B27 FeB
functional: RPBE
magnetization M: 0.60 μB per atom
expt.: saturation moment per atom = 0.55 μB (beta-FeB type, 4 K, magnetometry)

palladium telluride PdTe2, nanosheet, ε_biax = +2% in plane
functional: r²SCAN
remark: without LO-TO splitting
highest phonon wavenumber at q = 0 (without LO–TO splitting): 210 1/cm

intermetallic MnFe2Co3 (space group Cmmm, #65)
functional: PBE
largest on-site spin moment: 2.975 μB

SnGeBi4Se4Te4, nanosheet
functional: PBEsol
remark: doubtful
E_vac − E_CBM: 4.80 eV

rubidium tungsten oxide RbW2O6 (space group Fd-3m, #227), ε_biax = +1.6% in the (001) plane, all other strains zero
functional: LDA
remark: doubtful: the average over energy may be far from the value at the Fermi level itself, and can even change the other way
density of electronic states g(E) within roughly 0.4 eV on either side of the Fermi level: 0.501 states/eV per atom

CdZnO2 (space group P3m1)
functional: HSEsol
computed direct band gap: 1.374 eV

Pb2SnTiO6 (space group P4mm)
functional: PBEsol
E_f: -1.92 eV per atom

ordered W0.5Mo0.5Se2, nanosheet, ε_biax = +4.5% in plane
functional: HSE06@PBE
computed direct band gap: 1.673 eV

cobalt nickel silicide Co3NiSi4 (space group R3, #146)
functional: MACE-MPA-0 (machine-learned potential)
volume per atom: 10.8 Å^3/atom

sodium telluride Na2Te (space group P63/mmc, #194)
functional: GW (G0W0 from PBE)
computed direct band gap: 2.053 eV

TaSbO5 (space group Pmma, #51)
functional: PET-MAD-S 1.6 (machine-learned potential)
lowest optical-branch frequency at the BZ center (negative for an imaginary mode): -67.82 1/cm

Ga7InP8 (space group P3m1)
functional: PBEsol
crystallographic density D_x: 4.265 g/cm^3
average nearest-neighbor distance ⟨d_NN⟩: 2.367 Å
length of lattice vector a: 3.868 Å
c: 25.57 Å
average In-site bond length (4 nearest neighbors): 2.479 Å

CdHgPCl (space group Pmm2, #25)
functional: PBE+D3(BJ)
conduction-band effective mass: 0.17 m0

HfGe3O8 (space group Cmmm, #65), ε_biax = -1.2% in the (001) plane
functional: r²SCAN
computed direct band gap: 2.769 eV

NbWSi4 (space group P21/m)
functional: MACE-MPA-0 (machine-learned potential)
volume per atom: 14.0 Å^3/atom

MoTi4V2N7 (space group R3m), on the lattice of ZrTi4V2N7
functional: PBEsol
computed energy gap: 0.00 eV

LiBO2 (space group P21/c, #14), ε_biax = -1.5% in the (001) plane
functional: r²SCAN
volume per atom: 9.2 Å^3/atom
expt.: unstrained LiBO2 (P21/c): volume = 9.26 Å³/atom (diffraction)

Sb2S3 (space group C2/m, #12)
functional: r2SCANh
computed energy gap: 1.83 eV
expt.: Sb2S3 (orthorhombic, Pnma): band gap = 1.72 eV (298 K, direct)

ordered In1.5Ga0.5O3 (space group R3, #146), ε_biax = -0.75% in the (0001) plane
functional: PBEsol
E_strained − E_unstrained: 1.639 meV/atom
half-trace of the in-plane stress tensor (compression negative): -2.615 GPa

In6Ga2Se5S3 (space group P3m1), -3% uniaxial strain along [1-100]
functional: PBE+D3(BJ)
computed energy gap: 0.63 eV

hexagonal MoP, ε_biax = -3% in the (10-10) plane
functional: vdW-DF-cx
lowest optical-branch frequency at the BZ center (negative for an imaginary mode): 435.0 1/cm

lead zirconium titanium oxide Pb2ZrTiO6 (space group I4mm, #107), ε_biax = -2.4% in the (001) plane, all other strains zero
functional: LDA
computed direct band gap: 2.597 eV

Ge2CO2 (space group I-4m2, #119)
functional: PBE+D3
arithmetic mean of the Voigt and Reuss shear moduli: 48.53 GPa
Young's modulus E in the Hill approximation: 115.5 GPa
c11: 310.6 GPa
c12: -0.82 GPa
c13: 27.45 GPa

WSnS2Te2 (space group Cm, #8)
functional: PBE+D3(BJ)
length of lattice vector a: 25.89 Å
b-axis lattice constant: 3.549 Å
c: 6.322 Å
crystallographic density D_x: 7.326 g/cm^3
average nearest-neighbor distance ⟨d_NN⟩: 2.612 Å
∠(a, c) of the conventional cell: 103.9 deg

sodium barium bismuth oxide NaBa3BiO6 (space group R-3c, #167), under uniaxial strain of +2% in the [1-100] direction, other dimensions fixed
functional: LDA
computed direct band gap: 2.164 eV

TiNb2MoN4 (space group P2/m)
functional: PBEsol
volume per atom: 10.1 Å^3/atom

rocksalt LiH, ε_biax = -2% in the (001) plane
functional: AM05
E_strained − E_unstrained: 2.099 meV/atom
half-trace of the in-plane stress tensor (compression negative): -2.178 GPa

Ga2TeSe (space group P-6m2)
functional: PBE+D3(BJ)
remark: doubtful: the gap is so narrow that the bands may be crossed or inverted
computed energy gap: 0.11 eV
expt.: GaTe0.5Se0.5 (alloy, monoclinic, C2/m): band gap = 1.8 eV (nanostructure, photoluminescence)

sinoite (Si2N2O), ε_biax = -2% in the (001) plane
functional: MACE-MPA-0 (machine-learned potential)
volume per atom: 11.8 Å^3/atom
expt.: unstrained Si2N2O (Cmc21): volume = 11.70 Å³/atom (diffraction)

lithium indium oxide LiInO2 (space group I41/amd, #141), at 5 GPa
functional: HSE06@PBE
computed energy gap: 3.50 eV
expt.: LiInO2 (tetragonal, I41/amd) at ambient pressure: band gap = 4.0 eV (powder, UV-vis diffuse reflectance)

intermetallic CeAuSn (space group P63mc, #186)
functional: SevenNet-l3i5 (machine-learned potential)
E_f: -0.72 eV per atom

NbW2Mo3 (space group Cmm2), +1.5% biaxial strain in the (010) plane
functional: r²SCAN
d_max from Mo to its first coordination shell: 3.241 Å
strain component in the direction normal to (010): -1.309 %